hexagonal vanadium disilicide
functional: GGA-PBEsol
volume: 12.4 Å³ per atom
observed: volume 12.82 Å³/atom (diffraction)

boron carbide (B4C) (Cm, no. 8)
functional: MACE-MPA-0 (machine-learned potential)
volume: 7.3 Å³ per atom